Computed values

Crystal	Symmetry	Case	Method	Remark	Result	experiment
sulvanite-type Cu₃NbSe₄	-	-	DFT (r2SCAN)	-	ΔEf -0.61 eV per atom	-
cubic InAs	F-43m	-1.5% biaxial strain parallel to (001)	PBEsol+D3	-	theoretical E_gap 0.00 eV	unstrained InAs (zincblende, F-43m): band gap = 0.36 eV (300 K, direct)
monoclinic PtPdSi₂	P2₁/m	-	rVV10	doubtful: it includes the strain energy of another functional's geometry	ΔEf -0.47 eV per atom	-
Hf2CoNi3Si4	C222	-	DFT (PBE)	-	ΔEf -0.75 eV per atom	-
HfGeSi	Fdd2	-	PET-MAD-S 1.6 (machine-learned potential)	-	isotropic shear modulus μ (Hill approximation) 82.81 GPa; Young's modulus E in the Hill approximation 201.1 GPa; Poisson's ratio νH in the Hill approximation 0.214; aggregate compressional wave velocity VP 4.983 km s⁻¹; transverse acoustic velocity vT in polycrystalline form 3.005 km s⁻¹; Debye temperature from elastic constants 385.8 K	-
tetragonal Cr₂SbO₅	I4₁/amd	-	PBE+U	-	lattice parameter a 5.895 Å; lattice constant c 12.74 Å	-
rhombohedral InGaAsSb	R3m	+1.2% biaxial strain parallel to (0001)	DFT (PBE)	-	lowest zone-centre optic mode frequency (negative when imaginary) 40.66 cm^-1	-
rhombohedral InGaO₃	R3c	-1% biaxial strain parallel to (10-10)	HSE06@PBE	-	theoretical minimum vertical band gap 3.429 eV	unstrained InGaO3 (β-Ga2O3 type, C2/m): band gap = 3.3 eV (approximate)
trigonal ordered In₀.₅Ga₀.₅P	P3m1	-	PBE0@PBE	-	theoretical E_gap 2.13 eV	In0.5Ga0.5P (alloy, F-43m): band gap = 1.98 eV
ZnAg2Ge	Fm-3m	-	DFT (PBE)	-	density of states N(E) averaged over approximately EF ± 0.2 eV 0.321 states/eV per atom; mean Fermi velocity ⟨vF⟩ 10.00 10⁵ m/s; single-crystal elastic constant C11 69.57 GPa; single-crystal elastic constant C12 81.31 GPa; single-crystal elastic constant C44 12.73 GPa; direction-averaged Drude plasma frequency 6.867 eV	-
WSi2	P6/mmm	-	DFT (r2SCAN)	-	density of states N(E) averaged over approximately EF ± 0.2 eV 0.407 states/eV per atom; mean Fermi velocity ⟨vF⟩ 8.626 10⁵ m/s	-
rhombohedral BaCdF₄	R-3m	-	PET-MAD-S 1.6 (machine-learned potential)	-	ΔEf -3.30 eV per atom	-
face-centered cubic Ag	-	-	DFT-LDA	-	density of states N(E) averaged over approximately EF ± 0.2 eV 0.256 states/eV per atom; mean Fermi velocity ⟨vF⟩ 14.37 10⁵ m/s; isotropic shear modulus μ (Hill approximation) 37.95 GPa; Young's modulus E in the Hill approximation 104.3 GPa; single-crystal elastic constant C11 165.8 GPa; single-crystal elastic constant C12 125.5 GPa	shear modulus = 30.3 GPa (293 K, isotropic aggregate), Young's modulus = 81 GPa (fcc, 293 K), C11 = 124 GPa (single crystal, 300 K), C12 = 97.3 GPa (0 K, adiabatic)
RhNiAl2	P4/mmm	+1.2% uniaxial strain along [001]	DFT (PBEsol)	-	atomic volume 12.5 Å³/atom	-
tetragonal CdSnO₂	P4/nmm	-	PBE+D3(BJ)	-	theoretical minimum vertical band gap 1.324 eV	-
monoclinic GaAlB₂N₄	Cm	-	DFT (PBEsol)	-	minimum first-shell distance around B 1.517 Å; first-shell B bond distance (max.) 1.711 Å	-
Cu4ICl3	P-43m	-1% biaxial strain in the (111) plane	GFN1-xTB (tight binding)	-	lowest zone-centre optic mode frequency (negative when imaginary) 60.90 cm^-1	-
cubic ordered Al₀.₂₅Ga₀.₇₅Bi	P-43m	-	DFT (r2SCAN)	doubtful	density of states N(E) averaged over approximately EF ± 0.2 eV 0.028 states/eV per atom	-
rhombohedral NaLaO₂	R-3m	-	DFT (PBE)	-	theoretical minimum vertical band gap 4.230 eV	-
tetragonal FeCo₆Pt	P4/mmm	-0.75% biaxial strain parallel to (110)	DFT (PBEsol)	-	density of states N(E) averaged over approximately EF ± 0.2 eV 1.166 states/eV per atom; spin polarization ratio near the Fermi energy -61.06 %; highest spin moment of any atom 2.526 Bohr magnetons; E_strain 2.068 meV per atom; average of the two in-plane principal stresses (tension taken as positive) -3.512 GPa	-
cubic B₄SbAs₃	P-43m	-	DFT (PBEsol)	-	theoretical minimum vertical band gap 1.061 eV	-
wurtzite ZnSe	-	initially wurtzite	rSCAN	-	atomic volume 22.7 Å³/atom	volume = 22.39 Å³/atom (diffraction)
AlRuO3	Pm-3m	-	MACE-MPA-0 (machine-learned potential)	not the ground state	K0 185 GPa	-
NiTiF6	Fm-3m	-	B3LYP	-	magnetic moment per atom 0.25 μB/atom	-
hexagonal CaCdIn₁₀	P6/mmm	-	r²SCAN+rVV10	doubtful	density of states N(E) averaged over approximately EF ± 0.4 eV 0.398 states/eV per atom	-
hexagonal BaHgPbSe₃	P-6	-	DFT (PBE)	-	atomic volume 42.9 Å³/atom	-
InBi3Te3	R3m	-	optB88-vdW	-	ΔEf -0.11 eV per atom	-
stishovite (SiO₂)	-	under 4 GPa pressure	HSEsol	-	theoretical E_gap 7.68 eV	SiO2 (P42/mnm) at ambient pressure: optical gap = 8.75 eV (single crystal, 290 K, optical absorption threshold)
trigonal Cu₃SSe₂	P3m1	-	DFT (r2SCAN)	-	theoretical E_gap 0.00 eV	-
HfSnO4	P-4m2	-	DFT (PBE)	-	lattice parameter a 3.597 Å; lattice constant c 5.413 Å; density 8.565 g/cc; mean nearest-neighbour distance 2.051 Å	-
orthorhombic ZrW	Cmmm	-	PET-OMat-S (machine-learned potential)	-	isotropic shear modulus μ (Hill approximation) 23.94 GPa; Young's modulus E in the Hill approximation 68.33 GPa; Poisson's ratio νH in the Hill approximation 0.427; aggregate compressional wave velocity VP 3.919 km s⁻¹; transverse acoustic velocity vT in polycrystalline form 1.397 km s⁻¹; Debye temperature from elastic constants 178.3 K	-
tetragonal Ti₂Co₃Al₃	P-4m2	-	PET-OMat-S (machine-learned potential)	-	isotropic shear modulus μ (Hill approximation) 51.27 GPa; Young's modulus E in the Hill approximation 137.5 GPa; single-crystal elastic constant C11 169.2 GPa; single-crystal elastic constant C12 143.8 GPa; single-crystal elastic constant C13 114.5 GPa; single-crystal elastic constant C33 212.2 GPa	-